DFT results

Crystal & Symmetry & Case & Theory & Result & observed \\
\hline
FeCl2F & C2/c & - & r2SCAN+U & net magnetization 0.0 μB per atom & - \\
KFeO2 & P6322 & - & r2SCAN+U & density ρ 2.77 g/cc & - \\
Na2AgSb & Cmcm & - & PBE & density ρ 4.26 g/cc; ΔE vs. competing phases -66 meV atom⁻¹; cohesive energy (E_coh) 2.22 eV per atom & - \\
lanthanum osmium iodide La2OsI2 & P-3m1 & - & PBE & formation enthalpy -0.8 eV per atom & - \\
lithium copper sulfide Li5Cu3S4 & Pm & - & PBEsol & proportion of the expansion from γ > 0 modes offset by γ < 0 modes at 300 K in PBEsol 0.0 % & - \\
Er2Yb3Mg4 intermetallic & I4mm & - & PBE & volume per atom 29 Å³ per atom & - \\
sodium zirconium selenide Na2ZrSe3 & C2/m & - & HSE06 & computed minimum direct band gap 2.26 eV & - \\
hafnium copper antimonide Hf5CuSb3 & P63/mcm & - & r2SCAN & volume per atom 20 Å³ per atom & - \\
strontium metavanadate & C2/c & - & r2SCAN & formation enthalpy -2.8 eV per atom & - \\
nickel manganese actinium oxide NiMnAc2O6 & R-3 & transition: Curie & r2SCAN+U fit to orders, Monte Carlo & TC (energy-mapping method) 332 K & - \\
barium vanadium sulfide & Cmmm & - & PBE & density ρ 4.36 g/cc; ΔE vs. competing phases 113 meV atom⁻¹; cohesive energy (E_coh) 4.58 eV per atom; DOS at the Fermi level 0.30 per eV per atom & BaVS3 (hexagonal, P63/mmc): density = 4.28 g/cm³ (X-ray diffraction) \\
cesium uranium selenide CsU2Se6 & Immm & - & PBE & volume per atom 30 Å³ per atom & - \\
nickel zinc germanide Ni5Zn2Ge & Pmm2 & - & r2SCAN & density ρ 9.09 g/cc; cohesive energy (E_coh) 3.95 eV per atom; DOS at the Fermi level 0.556 per eV per atom & - \\
Mg2Na2TeO6 & C2221 & - & diffusion Monte Carlo on cohesion (with LDA's fixed nodes) & DMC cohesive energy 4.23 eV per atom & - \\
nickel chromite & P2/m & - & r2SCAN+U & volume per atom 10 Å³ per atom & NiCr2O4 (I41/amd): volume = 10.22 Å³/atom (200 K, diffraction) \\
GaInO3 II & - & - & HSE06 & computed E_gap 3.3 eV & GaInO3 (β-Ga2O3 type, C2/m): band gap = 3.3 eV (approximate) \\